Calculated properties

alpha-cristobalite SiO<sub>2</sub> was studied in DFT (PBEsol), where its second-order elastic constant C<sub>33</sub> equals 43.80 GPa and its second-order elastic constant C<sub>44</sub> equals 70.58 GPa. Experiment gives SiO2 (P41212) a C33 of 42.4 GPa (single crystal, Brillouin scattering) and a C44 of 67.2 GPa (single crystal, Brillouin scattering).
A-type Y<sub>2</sub>O<sub>3</sub> (space group #164) was studied in DFT (PBE), where its second-order elastic constant C<sub>33</sub> equals 171.0 GPa and its second-order elastic constant C<sub>44</sub> equals 77.20 GPa.
Within r2SCAN meta-GGA, MgGeN2 (space group P3m1) is found to have a second-order elastic constant C<sub>33</sub> of 290.5 GPa, a second-order elastic constant C<sub>44</sub> of 60.36 GPa, a ν<sub>H</sub> of 0.269, a polycrystalline longitudinal sound velocity of 7.568 km/s, a transverse acoustic velocity v<sub>T</sub> in polycrystalline form of 4.257 km/s and a θ<sub>D</sub> from the mean sound velocity of 617.2 K.
Ge<sub>3</sub>C (space group #186) was studied in GFN1-xTB (tight binding), where its second-order elastic constant C<sub>33</sub> equals 205.5 GPa, its second-order elastic constant C<sub>44</sub> equals 35.59 GPa, its ν<sub>H</sub> equals 0.350, its empirical-model Hv equals 4.777 GPa, its polycrystalline longitudinal sound velocity equals 5.168 km/s and its transverse acoustic velocity v<sub>T</sub> in polycrystalline form equals 2.481 km/s.
Within DFT (PBEsol), GaBP<sub>2</sub> (space group #160) (constrained to the AlBP<sub>2</sub> lattice) is found to have a second-order elastic constant C<sub>33</sub> of 265.0 GPa, a second-order elastic constant C<sub>44</sub> of 71.18 GPa, a ν<sub>H</sub> of 0.197, a polycrystalline longitudinal sound velocity of 7.498 km/s, a transverse acoustic velocity v<sub>T</sub> in polycrystalline form of 4.608 km/s and a θ<sub>D</sub> from the mean sound velocity of 602.9 K.
Within DFT (PBE), CdS (space group P63mc) (on the lattice of CdSe) is found to have a second-order elastic constant C<sub>33</sub> of 56.24 GPa, a second-order elastic constant C<sub>44</sub> of 16.21 GPa, a ν<sub>H</sub> of 0.228, a polycrystalline longitudinal sound velocity of 3.564 km/s, a transverse acoustic velocity v<sub>T</sub> in polycrystalline form of 2.117 km/s and a θ<sub>D</sub> from the mean sound velocity of 225.2 K. In the lab, unstrained CdS (P63mc) shows a transverse speed of sound of 1.76 km/s. In the lab, unstrained CdS (hexagonal, P63mc) shows a C44 of 14.87 GPa (single crystal, 298 K) and a Poisson's ratio of 0.38 (293 K, polycrystal average from single-crystal data). In the lab, unstrained CdS (hexagonal, point group 6mm, P63mc) shows a longitudinal speed of sound of 4500 m/s (single crystal, extensional mode). In the lab, unstrained CdS (wurtzite, P63mc) shows a C33 of 94.8 GPa and a Debye temperature of 219 K (0 K).
BAlP2 (space group P-4m2) was studied in DFT (PBE), where its second-order elastic constant C<sub>33</sub> equals 230.5 GPa and its second-order elastic constant C<sub>44</sub> equals 89.16 GPa.
Within PBE+D3(BJ), HfS2 (space group P-3m1) (on the lattice of HfSe2) is found to have a second-order elastic constant C<sub>33</sub> of 9.17 GPa and a second-order elastic constant C<sub>44</sub> of 5.24 GPa.